First-principles data

Formula, Symmetry, lab value, Theory, Calculated E_g^dir [eV]
Li2TiN2, P-3m1, -, HSE, 2.60
antiperovskite BiSr3N, -, "optical gap = 0.89 eV (at an unstated temperature, by diffuse reflectance, on a powder)", HSE, 0.94
TcB3O8, P21, -, HSE, 3.92